First-principles data

When Ta$_2$NbWSe$_6$ (#146) is calculated with r2SCAN (remark: doubtful: it relaxed to a cell whose proportions differ from the given one's by over 8%), the lowest zone-center optical phonon frequency (negative if imaginary) is 29.51 cm⁻¹.
We ran PBEsol on Ta$_8$Al (#139) and found that its lowest zone-center optical phonon frequency (negative if imaginary) is 62.68 cm⁻¹.
When Au$_2$AgZn (#12) is calculated with r2SCAN+rVV10, the mean density of states in a window of roughly ±0.2 eV centred on E$_F$ is 0.270 states/eV per atom and the average electron speed at the Fermi level is 11.13 10⁵ m/s.
We ran PBEsol+DMFT on CoPt$_8$ (#139) (+1.5% biaxial (001) strain at constant perpendicular cell length) and found that its largest long-lived d-shell local moment in the paramagnetic state is 1.847 μB and its highest instantaneous on-site magnetic moment of the d electrons is 2.029 μB.
We ran r2SCAN+D3(BJ) on TiTeSe4 (C2/m) and found that its ρ is 5.436 g/cm^3, its mean nearest-neighbour (NN) spacing is 2.610 angstrom, its lattice parameter along the a axis is 13.69 angstrom, its b is 3.730 angstrom, its c is 6.666 angstrom and its conventional unit cell angle β is 118.1 deg.
In the lab, SrPdSn3 (I4mm) shows a volume of 25.77 Å³/atom (diffraction). When SrPdSn$_3$ (#42) is calculated with rMS-RPBEl, the volume is 26 Å³ per atom.
We ran PBEsol on Ba$_2$MgCd$_3$Ge$_4$ (#21) (-0.5% equibiaxial strain in (001)) (remark: without LO-TO splitting) and found that its ω$_{max}$(Γ) is 241 cm⁻¹.
We ran HSE06 on YRhF6 (R-3) and found that its theoretical min. direct gap is 4.492 eV.
When KBiO$_2$ (#15) is calculated with r2SCAN (remark: without LO-TO splitting), the ω$_{max}$(Γ) is 538 cm⁻¹.
We ran LDA+U on ScMn$_2$Si$_2$ (#139) and found that its volume is 14 Å³ per atom.
When BaB2ZrS3O3 (P1) is calculated with HSE06, the effective mass of electrons is 2.08 m₀.
We ran HSE06 on CdSb2 (P43212) and found that its theoretical min. direct gap is 1.169 eV, its directional harmonic mean hole mass ⟨1/m$_h$*⟩⁻¹ is 0.406 m₀, its Voigt–Reuss–Hill shear modulus is 17.80 GPa, its polycrystalline Young's modulus (Hill) is 46.07 GPa, its second-order elastic constant C$_{11}$ is 55.82 GPa and its second-order elastic constant C$_{12}$ is 29.26 GPa.
When Rb$_2$TlPO$_4$ (#44) (lattice fixed to that of K$_2$TlPO$_4$) is calculated with r2SCAN, the lowest zone-center optical phonon frequency (negative if imaginary) is 44.95 cm⁻¹, the mean electronic dielectric constant ε$_∞$ is 3.173 and the isotropically averaged refractive index n(λ → ∞) is 1.781.
We ran MACE-MPA-0 (machine-learned potential) on CsLiSe (#187) and found that its lowest zone-center optical phonon frequency (negative if imaginary) is 68.07 cm⁻¹.
We ran rVV10 on Mg$_2$Al$_2$S$_3$Te$_2$ (#164) (at 3 gigapascals) and found that its lowest zone-center optical phonon frequency (negative if imaginary) is 37.50 cm⁻¹.
When MgHg2ZnTe4 (P3m1) (+1.12% shear strain between [11-20] and [0001]) is calculated with RS-DDH, the theoretical min. direct gap is 0.750 eV.